{"compound": "tetragonal BaMgAgGe₂ (100)", "space_group": "I4̄m2, #119", "system": "4.5 Å slab", "method": "DFT-HSE06", "remark": "doubtful", "density of states within about 0.2 eV of the Fermi energy [states/eV per atom]": 0.367}
{"compound": "orthorhombic ZrNiSi", "space_group": "Imm2, #44", "system": "hafnium-on-zirconium substitution (HfZr) (site 1 of 2), substituted fraction x = 1/8", "method": "DFT-r2SCAN", "density of states within about 0.4 eV of the Fermi energy [states/eV per atom]": 0.538}
{"compound": "monoclinic FrAlPo₂", "space_group": "C2/c, #15", "method": "DFT-PBEsol", "remark": "without LO-TO splitting", "highest phonon wavenumber at q = 0 (without LO–TO splitting) [cm^-1]": 314}
{"compound": "tetragonal Tl₂HgSnTe₄", "space_group": "I4̄2m, #121", "method": "WC", "calculated lowest direct band-gap energy E_dir [eV]": 0.465}
{"compound": "CsCu3O2", "space_group": "P-3m1", "system": "Pt substituting for Cu, 16.7% Pt", "method": "DFT (LDA)", "calculated widest gap in the density of states around E_F [eV]": 0.880, "calculated energy gap between occupied and unoccupied states [eV]": 0.000}
{"compound": "trigonal AsTe₂ (101̄1)", "space_group": "P3̄m1, #164", "system": "15.0 Å slab", "method": "HLE17", "calculated band gap E_g [eV]": 0.0}
{"compound": "tetragonal CoPt", "space_group": "P4/nmm, #129", "method": "DFT-PBEsol", "elastic stiffness coefficient c12 [GPa]": 127.7, "elastic stiffness coefficient c13 [GPa]": 197.2, "elastic stiffness coefficient c33 [GPa]": 342.9, "elastic stiffness coefficient c44 [GPa]": 134.2, "highest spin magnetic moment among all atomic sites [μB]": 1.855, "Poisson's ratio from the Hill-averaged bulk and shear moduli": 0.305, "measured": "CoPt (P4/mmm): ordered moment = 1.7 μB (powder, for Co, neutron diffraction)"}
{"compound": "monoclinic Sr₂Pb₄TeSe₅", "space_group": "C2, #5", "method": "DFT-PBEsol", "V/N [Å^3/atom]": 30}
{"compound": "cubic Pd₇Cu", "space_group": "Fm3̄m, #225", "system": "zinc-on-copper substitution (ZnCu), substituted fraction x = 1/4", "method": "DFT-PBEsol", "remark": "doubtful", "density of states within about 0.4 eV of the Fermi energy [states/eV per atom]": 1.324}
{"compound": "VCrPd14", "space_group": "P4/mmm", "system": "neutral Pd vacancy (site 2 of 5), 32-atom cell", "method": "HSE12s", "remark": "doubtful: the run may have ended in a false, metastable or unconverged electronic or spin state", "density of states within about 0.4 eV of the Fermi energy [states/eV per atom]": 0.434, "spin polarization ratio near the Fermi energy [%]": 47.82, "total spin magnetic moment of the cell [μB]": 5.114, "highest spin magnetic moment among all atomic sites [μB]": 3.768}
{"compound": "HfSnGe2O8", "space_group": "Imm2", "system": "(100) surface, 9.8 Å film", "method": "SG4", "electron affinity χ [eV]": 5.8}
{"compound": "Hf2CSb", "space_group": "P63/mmc", "method": "rev-vdW-DF2", "density of states within about 0.4 eV of the Fermi energy [states/eV per atom]": 0.440}
{"compound": "monoclinic Bi₃GaO₆ (001)", "space_group": "P2₁/c, #14", "system": "4.1 Å slab", "method": "HISS+SOC", "remark": "doubtful: the cell's symmetry or starting geometry may have kept it from a lower structure", "ionization potential [eV]": 5.8}
{"compound": "tetragonal Y₅AgIn₄", "space_group": "P4/mmm, #123", "system": "cadmium-on-indium substitution (CdIn) (14-fold site), substituted fraction x = 1/16", "method": "DFT-r2SCAN", "density of states within about 0.4 eV of the Fermi energy [states/eV per atom]": 0.637}
{"compound": "cubic MgScCuZn", "space_group": "F4̄3m, #216", "system": "neutral magnesium-on-copper antisite defect (MgCu), periodic cell with 32 atoms", "method": "DFT-r2SCAN", "mean outward relaxation of the nearest neighbours around the defect [Å]": 0.102, "maximum displacement of a host atom from its unrelaxed position [Å]": 0.120}
{"compound": "tetragonal CuHg₂GaS₄", "space_group": "I4̄, #82", "system": "indium-on-mercury substitution (InHg) (site 1 of 2), substituted fraction x = 1/8", "method": "DFT-HSE06", "calculated widest gap in the density of states around E_F [eV]": 0.903, "calculated energy gap between occupied and unoccupied states [eV]": 0.000}